Task: estimate the DFT-PBE result for B substituting for C (next to 6 Ti) in WTi3C4 (R-3m) (25% B).
Answer: a-axis length 3.080 Å, c-axis lattice parameter 30.73 Å, ⟨dNN⟩ (dopant site, 6-fold coordination) 2.245 Å and volumetric strain based on volume per atom 2.811 %

Q: What does DFT-PBE give for the gallium aluminum arsenide GaAl₄As₅ (R3m)?
A: The a-axis length is 4.058 Å, the c-axis lattice parameter is 49.63 Å, the theoretical density is 3.888 g/cm³, the mean nearest-neighbor separation is 2.482 Å and the shortest interatomic distance is 2.479 Å.

Q: What does DFT-PBE give for the sodium tantalum niobium oxide Na₂TaNbO₆ (Fm3̄m)?
A: The a-axis length is 7.954 Å, the theoretical density is 5.488 g/cm³, the mean nearest-neighbor separation is 2.152 Å and the mean bond length at the Na site for 12-fold coordination is 2.812 Å.

Q: What does DFT-PBEsol give for the magnesium mercury zinc sulfide MgHgZnS₃ (P3m1)?
A: The a-axis length is 3.971 Å, the c-axis lattice parameter is 9.815 Å, the theoretical density is 4.788 g/cm³, the mean nearest-neighbor separation is 2.403 Å and the shortest interatomic distance is 2.322 Å.

Task: estimate the DFT-PBE result for antimony on the tellurium site (next to 2 Cd, 1 Mg and 1 Zn) in magnesium cadmium zinc telluride Mg₂Cd₃ZnTe₆ (C222) (8.33% Sb).
Answer: a-axis length 6.487 Å, unit-cell edge length b 19.70 Å, c-axis lattice parameter 6.476 Å, ⟨dNN⟩ (dopant site, 4-fold coordination) 2.771 Å and volumetric strain based on volume per atom 0.076 %

Task: estimate the DFT-PBEsol result for HgZnSe2O8 (Pm).
Answer: a-axis length 4.939 Å, unit-cell edge length b 6.393 Å, c-axis lattice parameter 4.969 Å, theoretical density 5.862 g/cm³, mean nearest-neighbor separation 1.740 Å and angle β between the conventional lattice vectors a and c 94.84 deg

Q: What does DFT-PBEsol give for GeSi₄ (C2)?
A: The a-axis length is 12.24 Å, the unit-cell edge length b is 5.475 Å and the c-axis lattice parameter is 8.656 Å.

Q: What does DFT (LDA) give for chalcopyrite copper gallium diselenide?
A: The a-axis length is 5.519 Å, the c-axis lattice parameter is 10.98 Å, the theoretical density is 5.784 g/cm³, the mean nearest-neighbor separation is 2.372 Å and the shortest interatomic distance is 2.358 Å.
Experimentally, it has a = 5.6 Å (experimental value quoted from Hahn et al.) and a density of 5.56 g/cm³ (chalcopyrite).

Q: What does DFT-PBE give for cadmium on the silver site (site 2 of 2) in silver copper nitride Ag₃Cu₃N₂ (P4̄m2) (1 in 12)?
A: The a-axis length is 4.095 Å, the c-axis lattice parameter is 8.299 Å, the ⟨dNN⟩ (dopant site, 2-fold coordination) is 2.396 Å and the volumetric strain based on volume per atom is 1.806 %.

Q: What does DFT-PBEsol give for CsBrF (I4/mmm)?
A: The a-axis length is 4.283 Å, the c-axis lattice parameter is 19.61 Å, the theoretical density is 4.280 g/cm³, the mean nearest-neighbor separation is 2.573 Å and the shortest interatomic distance is 2.407 Å.

Q: What does DFT-PBE give for intermetallic InSn (C2/m)?
A: The a-axis length is 6.702 Å, the unit-cell edge length b is 5.632 Å, the c-axis lattice parameter is 6.502 Å, the theoretical density is 6.946 g/cm³, the mean nearest-neighbor separation is 3.033 Å and the angle β between the conventional lattice vectors a and c is 114.5 deg.

Q: What does DFT-PBEsol give for intermetallic WMo₆ (R3̄)?
A: The a-axis length is 11.73 Å, the c-axis lattice parameter is 2.716 Å, the theoretical density is 11.69 g/cm³, the mean nearest-neighbor separation is 2.713 Å and the shortest interatomic distance is 2.713 Å.

Task: estimate the DFT-PBEsol result for antimony on the selenium site (site 2 of 2) in a sheet of Al₆Te₂SSe₃ (1 in 9).
Answer: a-axis length 6.648 Å, thickness between the outermost atoms 5.178 Å, ⟨dNN⟩ (dopant site, 3-fold coordination) 2.607 Å and change in the in-plane area per atom 1.840 %

Q: What does DFT-PBEsol give for boron on the silicon site (site 3 of 3) in SnSi₆Ge₇ (C2) (8.33% B)?
A: The a-axis length is 12.39 Å, the unit-cell edge length b is 5.554 Å, the c-axis lattice parameter is 8.803 Å, the ⟨dNN⟩ (dopant site, 4-fold coordination) is 2.122 Å and the volumetric strain based on volume per atom is -3.117 %.

Q: What does DFT-PBE give for iron on the molybdenum site in titanium molybdenum silicide Ti₂MoSi₆ (C222) (1 in 4)?
A: The a-axis length is 4.674 Å, the unit-cell edge length b is 8.156 Å, the c-axis lattice parameter is 6.500 Å, the ⟨dNN⟩ (dopant site, 10-fold coordination) is 2.621 Å and the volumetric strain based on volume per atom is -1.104 %.

Task: estimate the DFT (LDA) result for the cobalt nickel silicide Co₃NiSi₈ (Pm3̄m).
Answer: a-axis length 5.295 Å

Task: estimate the DFT (r2SCAN) result for cobalt on the iridium site in Ti₂Ru₂IrRhAl₂ (I4mm) (1 in 4).
Answer: a-axis length 4.305 Å, c-axis lattice parameter 11.95 Å, ⟨dNN⟩ (dopant site, 14-fold coordination) 2.778 Å and volumetric strain based on volume per atom -0.804 %

Q: What does DFT-PBE give for the gallium aluminum phosphide GaAl₂P₃ (Cc)?
A: The a-axis length is 6.744 Å, the unit-cell edge length b is 11.68 Å, the c-axis lattice parameter is 6.744 Å, the theoretical density is 2.873 g/cm³, the mean nearest-neighbor separation is 2.383 Å and the angle β between the conventional lattice vectors a and c is 109.5 deg.

Task: estimate the DFT (r2SCAN) result for the yttrium indium nitride YInN₂ (P3̄m1).
Answer: a-axis length 3.398 Å and c-axis lattice parameter 16.40 Å

Q: What does DFT-PBE give for germanium on the silicon site (next to 6 Co and 3 Ti) in titanium cobalt silicide TiCoSi (P6̄2m) (16.7% Ge)?
A: The a-axis length is 6.030 Å, the c-axis lattice parameter is 3.746 Å, the ⟨dNN⟩ (dopant site, 9-fold coordination) is 2.495 Å and the volumetric strain based on volume per atom is 1.150 %.

Task: estimate the DFT-PBEsol result for tellurium on the bromine site in Cs₂ClBr (P4/mmm) (under +1.2% of biaxial strain in the (001) plane, 1 in 8).
Answer: a-axis length 4.203 Å, c-axis lattice parameter 8.380 Å, ⟨dNN⟩ (dopant site, 14-fold coordination) 3.955 Å and volumetric strain based on volume per atom 1.241 %

Task: estimate the PBE+D3(BJ) result for epsilon-gallium telluride (P6̄m2).
Answer: a-axis length 4.086 Å and c-axis lattice parameter 16.49 Å

Q: What does DFT-PBE give for the barium gallium hydride BaGa₂H₂ (P3̄m1)?
A: The a-axis length is 4.553 Å and the c-axis lattice parameter is 4.937 Å.
In experiments on BaGa2H2 (P-3m1), a = 4.529, c = 4.899 Å (diffraction).

Task: estimate the DFT-PBEsol result for Tl3VS4 (I-43m).
Answer: a-axis length 7.431 Å
When Tl3VS4 (I-43m) is measured, a = 7.497 Å (cubic).